r²SCAN+rVV10 run on Cd2Sr3As2S2 in #166, V_S^× finished: total magnetic moment change ΔM upon vacancy formation = 0.00 μ_B
r2SCAN run on Pt2Ni9W in #71 finished: net spin moment = 0.42 Bohr magnetons per atom
r2SCAN run on Co7NiGe16 in Fm-3m, (111) surface, slab: large finished: E_ads(F) from r2SCAN = -0.22 eV
vdW-DF3-opt2 run on Tl4GeS3 in #11 finished: net spin moment = 0.00 Bohr magnetons per atom
r2SCAN run on orthorhombic Sr2Ge in Pnma finished: average volume per atom = 33.7 Å³ per atom [measured: volume 33.67 Å³/atom (diffraction)]
r²SCAN, against HSE06's band edges run on Zn2BeS3 in Cmc21, P on S's site finished: acceptor level position above Ev = 1.07 eV, depth of the deepest CTL from the closest band edge = 1.07 eV, photon energy at the acceptor emission maximum = 2.78 eV, classical carrier capture barrier ΔEb = 4.49 eV
r²SCAN+rVV10 run on Bi4Y5Se in #87 finished: elastic shear modulus = 40 GPa, Young's modulus = 98 GPa
r²SCAN+rVV10 run on LiRbCN2 in #129 finished: density = 2.76 g/cm3, decomposition energy (negative if stable) = 15 meV/atom, cohesion energy = 4.63 eV atom⁻¹